Calculated properties

| crystal | symmetry | system | method | remark | result | measured |
|---|---|---|---|---|---|---|
| tetragonal BiAl2S4 | P4/nnc, no. 126 | S vacancy defect (Vac_{S}) | DD-RSH-CAM | - | transition level above valence band (+2/0) 2.03 eV; transition level below conduction band (+2/0) 1.79 eV; transition level above valence band (0/-1) 2.81 eV; transition level below conduction band (0/-1) 1.02 eV; transition level above valence band (-1/-2) 3.78 eV; transition level below conduction band (-1/-2) 0.05 eV | - |
| monoclinic BiRuSe | P2_1/c, no. 14 | Ru vacancy defect (Vac_{Ru}) | r²SCAN with HSE06 band edges | further charges may be stable | zero phonon line (hole capture at charge 0) 0.49 eV; relaxation energy (hole capture at charge 0) 0.05 eV; emission peak if radiative (hole capture at charge 0) 0.44 eV; emission width at 300 K (hole capture at charge 0) 0.12 eV | - |
| monoclinic AgV3O8 | P2_1/m, no. 11 | (001)-oriented surface, Ag termination above O, from the bulk band edges | HSE | - | ionization potential 7.17 eV | - |
| monoclinic CsTbP4O12 | P2_1, no. 4 | (10-1)-oriented surface, half a plane of O termination above 2 O, half a plane of O and TbP, from the bulk band edges | HSE | 4f levels left out | electron affinity 2.10 eV | - |
| orthorhombic Sr2Ta2O7 | Cmc2_1, no. 36 | - | r²SCAN | - | computed least direct gap 3.50 eV; computed band gap with spin-orbit coupling 3.46 eV | Sr2Ta2O7 (Cmcm): band gap = 4.6 eV (powder), band gap = 4.6 eV |
| NdB3O6 | C2/c | interstitial B | HSE | further charges may be stable; 4f levels left out | transition level below conduction band (+3/+1) 4.47 eV; transition level below conduction band (+1/-1) 3.05 eV; transition level below conduction band (-1/-2) 1.25 eV; transition level below conduction band (-2/-3) 1.16 eV | - |
| tetragonal CaCuAuSi2 | I-4m2, no. 119 | (001)-oriented surface, half a plane of Ca termination above Si | r²SCAN | - | mean surface energy 1.52 J/m²; mean tensile surface stress averaged over directions 0.6 N/m | - |
| chalcopyrite AgAlS2 | - | Al interstitial (Al_{i}), in the growth that favours it most | r²SCAN with HSE06 band edges | - | formation energy with Fermi level in mid gap 3.87 eV | - |